V3MoO6 (space group R32) by DFT-HSE06 → computed energy band gap 0.65 eV
RhPdSn (space group Pnma) by DFT-r2SCAN → crystal density 11.17 g/cm3, formation energy with respect to competing phases -6 meV atom⁻¹, E_coh 4.70 eV atom⁻¹, N(E_F) 0.58 per eV per atom
K2 Pd2 Sn1 (space group R-3m, rhombohedral) by r2SCAN+rVV10 → mean atomic volume 36.9 A^3/atom
Sr7Cu8FeO16 (space group Fmm2) by r2SCAN+U (remark: the magnetic order is undecided) → highest magnetic moment on any atom 3.49 Bohr magnetons, μ_0M_s 0.11 T, energy by which FM order is favored over the best competing order 1 meV per magnetic atom
Y2N (space group R-3m) by r2SCAN+rVV10 → highest magnetic moment on any atom 0.12 Bohr magnetons, μ_0M_s 0.00 T, abs(P(E_F)) 0.00 %, energy by which FM order is favored over the best competing order -13 meV per magnetic atom
(411) Fe1 Ni8 surface (space group I4/mmm, tetragonal) by DFT-r2SCAN → WF 4.65 eV
zinc-blende ZnS by DFT-r2SCAN → bulk modulus K 79 GPa [expt.: bulk modulus 77.1 GPa]
Li2Mn5F12 (space group C2/m) by r2SCAN+U (remark: the magnetic order is undecided) → magnetic moment per atom 0.00 Bohr magnetons per atom
(111) Hg2 Ir2 O7 surface (space group Fd-3m, cubic) by r2SCAN+rVV10 → specific surface energy 1.43 J m-2
L10 FeNi (space group P4/mmm), (101) surface by DFT-r2SCAN (remark: on (101), next to Fe and Ni) → r²SCAN barrier height ΔE‡ for dissociating adsorbed N2 1.89 eV, activation barrier E_a for dissociative adsorption of N2(g) calculated with the r2SCAN functional 1.58 eV, final-state energy for N2 dissociation onto adjacent sites (r2SCAN) 0.67 eV, r2SCAN saddle-point energy for N2 dissociation 1.576 eV
In3Se4 (space group R-3m), compare: mixture by BEEF-vdW → formation energy calculated with the BEEF-vdW functional -0.488 eV atom⁻¹, formation energy uncertainty from the BEEF-vdW ensemble 0.071 eV atom⁻¹, spread of ΔE = E − E(competing-phase mixture) 34 meV atom⁻¹, share of ensemble functionals that energetically favor it over the mixture of competing phases 16 %
Ca1 O4 Ru1 (space group I4_1/a, tetragonal) by DFT-r2SCAN → magnetic moment per atom 0.00 Bohr magnetons per atom